Simulation summary

With PET-OMat-S (machine-learned potential), we obtain for AlBP2 in Cm an atomic volume of 17.6 Å³ per atom.
With PBE0@PBE, we obtain for SnSiO4 in Cmmm a calculated bandgap of 4.76 eV.
With r2SCAN, we obtain for BaSrTi2O6 in P4/mmm a density of 5.588 g cm⁻³, a mean nearest-neighbour (NN) spacing of 2.130 angstrom, an a of 3.956 angstrom, a unit-cell edge length c of 7.909 angstrom and an average Ti-site bond length (6 nearest neighbors) of 1.978 angstrom.
With PBEsol, we obtain for a two-dimensional (2D) nanosheet of ZrSn2PtSe8 (biaxial strain ε_∥ = +1.5%) an E_strained − E_unstrained of 3.662 meV/atom and an average in-plane stress (tensile positive) of 1.033 N/m.
Calculations on a two-dimensional (2D) nanosheet of molybdenum ditelluride (MoTe2) (biaxial strain ε_∥ = -1.2%) with LDA yield an ionization energy of 5.10 eV.
With PBE, we obtain for PdAu3Sn2 in C2/m (biaxial ε_∥ = -0.75%, (001) plane) an atomic volume of 20.9 Å³ per atom.
Calculations on RuPdZnPb in P4mm (biaxial ε_∥ = +1.6%, (001) plane) with PBEsol yield a calculated bandgap of 0.00 eV.
Experimentally, unstrained CdS (F-43m) has a volume of 24.81 Å³/atom (diffraction). With PBE, we obtain for cubic cadmium sulfide in F-43m (biaxial ε_∥ = +2%, (001) plane) an atomic volume of 26.3 Å³ per atom.
Calculations on ZrIr6Ge3Si3 in P-6m2 with PW91 (remark: doubtful: it includes the strain energy of another functional's geometry) yield an E_form of -0.28 eV/atom.
With PET-OMat-S (machine-learned potential), we obtain for TiLi2Al in Fm-3m an E_form of 0.07 eV/atom.
With PBE, we obtain for CuPbO2 in P4mm a mean Fermi velocity ⟨v_F⟩ of 4.998 10⁵ m/s.
Calculations on LaIr3 in R-3m (biaxial ε_∥ = +0.8%, (0001) plane) with PBEsol (remark: doubtful: the average over energy may be far from the value at the Fermi level itself, and can even change the other way) yield an electronic density of states near the Fermi level (within about 0.4 eV) of 0.877 states/eV per atom.